{"compound": "K-Na-Cd-Sn compound KNaCdSn", "space_group": "F-43m, cubic", "method": "PET-MAD-S 1.6 (machine-learned potential)", "remark": "without LO-TO splitting", "highest optical phonon frequency at Γ [cm^-1]": 161}
{"compound": "Sc-Nb-Zn compound Sc2NbZn", "space_group": "P4/mmm, tetragonal", "system": "-3.6% biaxial strain in the (100) plane", "method": "PET-OMat-S (machine-learned potential)", "strain energy per atom [meV/atom]": 22.85, "direction-averaged in-plane stress σip (positive for tension) [GPa]": -4.945}
{"compound": "SnHgCu2SSe3", "space_group": "Cm, monoclinic", "method": "DFT (PBEsol)", "V/N [Å³/atom]": 23}
{"compound": "gallium telluride GaTe", "space_group": "Fmm2, orthorhombic", "method": "HSE12", "theoretical smallest valence-to-conduction band gap at the same k-point [eV]": 1.764, "experiment": "GaTe (P63/mmc): smallest direct gap 1.45 eV (film, optical transmission)"}
{"compound": "Mn-Fe-In compound Mn2FeIn", "space_group": "P4/mmm, tetragonal", "method": "AM05", "formation energy from the elements [eV atom⁻¹]": 0.3}
{"compound": "RbBrF2", "space_group": "P63/mmc", "system": "+0.75% shear strain between [0001] and [1-100]", "method": "TPSS", "theoretical energy gap [eV]": 3.3}
{"compound": "Mg-Cu-Al-Zn compound Mg8Cu2AlZn", "space_group": "P422, tetragonal", "method": "DFT (r2SCAN)", "density of states within about 0.4 eV of the Fermi energy [states/eV per atom]": 0.341, "highest Γ-point phonon frequency of the simulation cell [cm^-1]": 310.0, "ΔH_mix relative to Mg4CuZn (I422) and Mg4CuAl (I422) [meV/atom]": 1.071}
{"compound": "hafnium cobalt boride HfCo3B", "space_group": "Pm-3m, cubic", "method": "BEEF-vdW", "remark": "without LO-TO splitting", "highest optical phonon frequency at Γ [cm^-1]": 675}
{"compound": "platinum gold nickel silicide PtAuNi2Si2", "space_group": "P3m1, trigonal", "method": "hybrid DFT (HSE06)", "density of states within about 0.2 eV of the Fermi energy [states/eV per atom]": 0.290}
{"compound": "Sc-Cu-Al compound Sc3CuAl2", "space_group": "P4/mmm, tetragonal", "method": "DFT (LDA)", "density of states within about 0.2 eV of the Fermi energy [states/eV per atom]": 0.662}
{"compound": "AgF3", "space_group": "R-3c", "method": "PET-OMAD-S (machine-learned potential)", "V/N [Å³/atom]": 16}
{"compound": "Sn2GePb5", "space_group": "Pm", "system": "+3% biaxial strain in the (001) plane", "method": "DFT (PBEsol)", "a-axis lattice constant [Å]": 8.418, "length of lattice vector b [Å]": 4.836, "c-axis length [Å]": 8.082, "theoretical density [g/cc]": 7.256, "avg. NN distance rNN [Å]": 2.836, "minimum first-shell distance around Sn [Å]": 2.830}
{"compound": "Mg-Rh-Ag compound Mg4RhAg", "space_group": "P4/mmm, tetragonal", "system": "at 4.5 GPa", "method": "MS-B86bl", "theoretical energy gap [eV]": 0.0}
{"compound": "silver zinc indium oxide AgZn2InO4", "space_group": "I-42m, tetragonal", "system": "-1% uniaxial strain along [110]", "method": "PET-MAD-S 1.6 (machine-learned potential)", "lowest optical phonon frequency at Γ (imaginary shown as negative) [cm^-1]": 49.73}
{"compound": "Zn3MgS3Se", "space_group": "Amm2, orthorhombic", "system": "-3% biaxial strain in the (001) plane, other dimensions held", "method": "DFT (LDA)", "strain energy per atom [meV/atom]": 19.79, "direction-averaged in-plane stress σip (positive for tension) [GPa]": -5.507}
{"compound": "Hf2CrMn3", "space_group": "R-3m", "system": "-0.75% uniaxial strain along [1-100]", "method": "DFT (r2SCAN)", "remark": "doubtful", "V/N [Å³/atom]": 15}
{"compound": "In2ScSbTe6", "space_group": "Pm, monoclinic", "method": "rVV10", "formation energy from the elements [eV atom⁻¹]": -0.4}
{"compound": "calcium tin fluoride CaSnF6", "space_group": "Fm-3m, cubic", "system": "at 4 GPa", "method": "SG4", "εs": 5}
{"compound": "rubidium telluride Rb2Te", "space_group": "P4/nmm, tetragonal", "method": "DFT (PBEsol)", "lowest optical phonon frequency at Γ (imaginary shown as negative) [cm^-1]": 30.71}
{"compound": "MgCdHg2Se4", "space_group": "Pm", "method": "hybrid DFT (HSE06)", "theoretical smallest valence-to-conduction band gap at the same k-point [eV]": 1.081}
{"compound": "BaZnGa2Al", "space_group": "I-4m2", "system": "-1% uniaxial strain along [001]", "method": "HSE03+SOC", "density of states within about 0.2 eV of the Fermi energy [states/eV per atom]": 0.296, "strain energy per atom [meV/atom]": 0.580, "uniaxial stress (+ tensile, − compressive) [GPa]": -0.765}
{"compound": "Al2Au2SeS3", "space_group": "C2, monoclinic", "method": "DFT (PBEsol)", "theoretical energy gap [eV]": 1.6}
{"compound": "Mg-Au-Ag compound Mg2AuAg", "space_group": "Fm-3m, cubic", "method": "DFT (r2SCAN)", "C44 [GPa]": 58.09, "VRH Poisson's ratio": 0.321, "polycrystalline longitudinal sound velocity [km s⁻¹]": 3.934, "isotropic aggregate VS [km s⁻¹]": 2.021, "Debye temperature from elastic constants [K]": 259.2}
{"compound": "Ta-Rh-Au compound Ta4RhAu3", "space_group": "I4/mmm, tetragonal", "method": "PET-OMat-S (machine-learned potential)", "K0 [GPa]": 200}